Simulation summary

At the PBE+D3(BJ) level, Ti₂CO₂ (No. 119) shows a lowest q = 0 optical phonon frequency ν_opt (minus sign if imaginary) of 170.0 1/cm.

According to rVV10, TaWS₄ (No. 187) has an average DOS within approximately ±0.2 eV of the Fermi level of 0.409 states/eV per atom, an arithmetic mean of the Voigt and Reuss shear moduli of 31.74 GPa, an isotropic Young's modulus in the Voigt–Reuss–Hill (VRH) scheme of 80.54 GPa, a C11 of 202.3 GPa, a C12 of 60.23 GPa and a C13 of 11.16 GPa.

According to PBE, La₆Co₆As₁₇ (No. 217) has a V/N of 20.8 Å³/atom.

According to MACE-MPA-0 (machine-learned potential), ordered GeS₀.₅Te₀.₅ (No. 6) (under biaxial strain of +2% in the (001) plane, other dimensions fixed) has a strain energy of 5.231 meV per atom and a half-trace of the in-plane stress tensor (compression negative) of 1.504 GPa.

At the rigid-ion Morse (force field) level, ordered Mg₀.₅Zn₀.₅O (No. 166) (-1.5% uniaxial deformation along [112̄0]) shows a strain energy of 1.834 meV per atom and a σ (uniaxial, tension positive) of -4.266 GPa.

According to PBEsol, NiWO4 (P2/c) (-2% biaxial strain in the (100) plane) has a maximum local spin moment of 1.498 Bohr magnetons, a strain energy of 7.776 meV per atom and a half-trace of the in-plane stress tensor (compression negative) of -5.750 GPa. In experiments on unstrained NiWO4 (P2/c), the ordered moment is 2.25 μB (single crystal, for Ni, single-crystal neutron diffraction).

At the PET-OMAD-S (machine-learned potential) level, PbCdSe₂ (No. 166) shows a lowest q = 0 optical phonon frequency ν_opt (minus sign if imaginary) of 62.47 1/cm.

According to r2SCAN, delafossite CuRhO₂ (+0.8% uniaxial deformation along [11̄00]) (remark: doubtful) has a mh* (harmonic average over directions) of 2.063 m_e.

At the r2SCAN level, chalcopyrite CuGaSe₂ (No. 122) (under 4 GPa) shows a V/N of 20.7 Å³/atom. Experiment gives CuGaSe2 (I-42d) at ambient pressure a volume of 21.76 Å³/atom (293 K, diffraction).

According to PBE+U, Na2Li3MnO4 (Aea2) has a unit-cell parameter a of 4.930 Å, a cell parameter along the b axis of 9.290 Å and a cell parameter along the c axis of 10.41 Å.

According to PBE, CrMnO4 (Cmmm) has a V/N of 9.5 Å³/atom. Measurements on CrMnO4 (Cmcm) find a volume of 12.84 Å³/atom (298 K, diffraction).

According to HSE06@PBE, Na2AuP (Cmcm) (+1% uniaxial strain along [001]) has a calculated direct gap Eg,dir of 0.813 eV.